When Al1 In1 P1 Sb1 (P-4m2, No. 115) is calculated with PBE (remark: doubtful: it includes the strain energy of another functional's geometry), the E_form is -0.2 eV/atom. When orthorhombic NiGe (Pnma, No. 62) is calculated with LDA, the V/N is 13 Å³ per atom. Experimentally, it has a volume of 13.40 Å³/atom (diffraction). When wurtzite SiGe (P63mc) is calculated with revPBE, the V/N is 22 Å³ per atom. We ran SevenNet-0 (machine-learned potential) on SnSrHf2O6 (P4/mmm) and found that its E_form is -2.9 eV/atom. When Ge2 O8 Si1 Sn1 (Cmm2, No. 35) (+2% biaxial strain in the (001) plane) is calculated with vdW-DF-cx, the hole eff. mass (directional harmonic avg.) is 1.490 mₑ. When BaSrFeH6 (F-43m) is calculated with optB88-vdW, the V/N is 12 Å³ per atom. When Rb2TeBrF6 (Fm-3m) is calculated with WC, the DOS within ~0.2 eV of E_F is 0.387 states/eV per atom. We ran MACE-MPA-0 (machine-learned potential) on Hf2 O8 Ta1 Zr1 (Pmm2, No. 25) and found that its E_form is -3.4 eV/atom. We ran PBEsol on SrHfNi2Sb2 (R3m) (-2% uniaxial strain along [1-100]) and found that its computed bandgap is 0.0 eV. When Hg1 O6 Pb2 Te1 (Fm-3m, No. 225) is calculated with PBE, the V/N is 15 Å³ per atom. We ran PBE on HgAl2Te4 (I-4) (at 4 GPa) and found that its V/N is 30 Å³ per atom. We ran vdW-DF-cx on normal spinel MnGa2O4 and found that its electron effective mass is 0.27 mₑ. When Al1 Ni2 W1 (Fm-3m, No. 225) (at 12 GPa) is calculated with PET-OMAD-S (machine-learned potential) (remark: without LO-TO splitting), the ω_max(Γ) is 334 cm-1. When Ge1 Pb1 S6 Si1 (P2, No. 3) is calculated with PBE, the mean bond length between the Pb site and its 4 nearest neighbours is 2.576 Å. We ran Stillinger-Weber (force field) on Cd2 Se1 Te2 Zn1 (P3m1, No. 156) (+1.5% biaxial strain in the (0001) plane) and found that its strain energy per atom is 4.014 meV atom⁻¹ and its ⟨σ_∥⟩ (tension positive) is 1.410 GPa. When sulvanite Cu3NbS4 (+1% uniaxial strain along [001]) is calculated with r2SCAN, the V/N is 21 Å³ per atom. Measurements on unstrained Cu3NbS4 (P-43m) find a volume of 20.80 Å³/atom (294 K, diffraction). When Ag2 Br4 Pd1 (P4/mmm, No. 123) is calculated with r2SCAN (remark: doubtful), the hole eff. mass (directional harmonic avg.) is 0.987 mₑ. We ran PW91 on Ba2 Hf3 O9 Sr1 (P4/mmm, No. 123) (remark: without LO-TO splitting) and found that its ω_max(Γ) is 758 cm-1. We ran HSEsol on Co4 Ge1 Si3 (R3, No. 146) and found that its computed bandgap is 0.0 eV. When Hf2NbCN2 (I4mm) is calculated with PET-OMat-S (machine-learned potential), the Hill-averaged shear modulus G_H is 148.5 GPa, the VRH Young's modulus is 373.4 GPa, the C11 is 453.1 GPa, the C12 is 203.9 GPa, the C13 is 126.6 GPa and the C33 is 492.4 GPa. When rocksalt PbTe (Fm-3m, No. 225) is calculated with LDA (remark: without LO-TO splitting), the ω_max(Γ) is 26 cm-1. When PbTe (Fm-3m) is measured, the highest zone-centre phonon is 31.69 cm⁻¹ (300 K, zone-centre TO phonon). We ran PBE+U on Hf1 O2 S2 Ti1 (Cmmm, No. 65) (at 8 GPa) and found that its V/N is 15 Å³ per atom. We ran LAK on Au1 Cl6 In1 K2 (Fm-3m, No. 225) and found that its computed bandgap is 0.3 eV. When Li1 Nb1 O3 (C2/m, No. 12) (-0.75% biaxial strain in the (010) plane) is calculated with PBE, the maximum first-shell O–neighbour separation r_max is 2.082 Å and the ε_zz (z normal to the (010) plane) is 0.282 %.